DFT results

Compound & Space group & System & Functional & Remark & Bulk modulus [GPa] & experiment \\
\hline
C15 TaV$_{2}$ & Fd$\bar{3}$m & - & BLYP & - & 184 & bulk modulus 194 GPa (C15, 298 K) \\
C54-TiSi$_{2}$ & - & - & SCAN & - & 150 & bulk modulus 148.9 GPa (single crystal, Hill average of Nakamura's measured elastic constants) \\
δ′-LiAl3 & Pm-3m & - & r²SCAN+rVV10 & - & 71 & - \\
MnP-type CrAs & - & - & vdW-DF3-opt2 & - & 96 & - \\
huntite-type GdFe$_{3}$(BO$_{3}$)$_{4}$ & - & - & vdW-DF-cx & - & 167 & - \\
tetragonal rutile SnO$_{2}$ & - & - & PET-OMat, Reuss's bound at 300 K, on a structure that the potential relaxed and DFT didn't & - & 160 & bulk modulus 205 GPa \\
CaZn$_{2}$ & Imma & - & AM05 & - & 50 & - \\
perovskite BaSnO$_{3}$ & - & - & DFT (r2SCAN) & - & 158 & bulk modulus 176 GPa (cubic perovskite, powder, 300 K, high-pressure synchrotron x-ray diffraction) \\
Ca2Fe2O5 & Pnma & - & RPBE & - & 109 & - \\
zinc-blende AlP & F-43m & - & r²SCAN+D3 & - & 93 & bulk modulus 95 GPa \\
orthorhombic OsB2 & Pmmn & - & PBE+D3 & - & 328 & bulk modulus 365 GPa (X-ray diffraction under pressure) \\
cubic In$_{2}$O$_{3}$ & - & - & DFT (LDA) & - & 174 & bulk modulus 178.9 GPa (cubic) \\
CeRhIn$_{5}$ & P4/mmm & - & AM05 & - & 80 & bulk modulus 78.4 GPa (tetragonal HoCoGa5 type, powder, 295 K, high-pressure x-ray diffraction) \\
brucite (Mg(OH)$_{2}$) & - & - & vdW-DF2 & - & 43 & bulk modulus 39.6 GPa (brucite) \\
sylvanite AgAuTe$_{4}$ & - & - & r²SCAN+D4 & - & 34 & bulk modulus 41.1 GPa (low-pressure monoclinic P2/c, single crystal, 300 K, high-pressure XRD) \\
MnV$_{2}$O$_{4}$ & Fd$\bar{3}$m & - & vdW-DF-cx & - & 174 & - \\
ZnGa$_{2}$O$_{4}$ spinel & - & - & MS2 & - & 189 & bulk modulus 233 GPa (spinel) \\
bertrandite (Be$_{4}$Si$_{2}$O$_{7}$(OH)$_{2}$) & - & - & rev-vdW-DF2 & - & 71 & bulk modulus 72 GPa (bertrandite, high-pressure X-ray diffraction) \\
gamma-CuBr & F-43m & - & HSE06+D3 & - & 50 & bulk modulus 36.6 GPa (powder, high-pressure neutron diffraction) \\
spinel ZnCr2S4 & Fd-3m & - & HSEsol & - & 103 & bulk modulus 96 GPa (300 K, synchrotron powder XRD in a diamond anvil cell with helium) \\
α-Li$_{2}$O & - & - & r²SCANh & - & 90 & bulk modulus 89 GPa (room temperature or extrapolated to static limit) \\
rock-salt TiN & Fm$\bar{3}$m & - & hybrid DFT (HSE06) & - & 314 & bulk modulus 277 GPa \\
CeAl2 & Fd-3m & - & BLYP & - & 57 & bulk modulus 69 GPa \\
C & Fd-3m & - & rev-vdW-DF2 & - & 438 & bulk modulus 442 GPa (cubic, 298 K) \\
ScAlO$_{3}$ perovskite & - & with r2SCAN cell and atomic positions & RPA & - & 227 & bulk modulus 218 GPa (GdFeO3-type perovskite, isothermal, from high-pressure compression) \\
zinc-blende AlAs & F-43m & - & BLYP & - & 60 & bulk modulus 77 GPa (zincblende) \\
rutile-type CoF$_{2}$ & - & - & r²SCAN+rVV10 & - & 123 & bulk modulus 102 GPa \\
perovskite YTiO$_{3}$ & - & - & B3LYP & - & 171 & bulk modulus 163 GPa (orthorhombic perovskite (GdFeO3 type), 295 K, synchrotron powder XRD in diamond-anvil cell) \\
NdPO$_{4}$ & P2$_{1}$/c & - & DFT (r2SCAN) & - & 126 & bulk modulus 127 GPa (polycrystal) \\
pyrochlore Yb$_{2}$Ti$_{2}$O$_{7}$ & - & - & r²SCANh & - & 214 & bulk modulus 219 GPa (high-pressure X-ray diffraction) \\
scheelite-type LiLuF$_{4}$ & - & - & PBE0 & - & 89 & bulk modulus 85 GPa (scheelite, 298 K, Birch-Murnaghan fit, synchrotron powder XRD) \\
wolframite-type ZnWO$_{4}$ & - & - & RPBE & it relaxed far from the starting structure & 27 & bulk modulus 145 GPa (wolframite) \\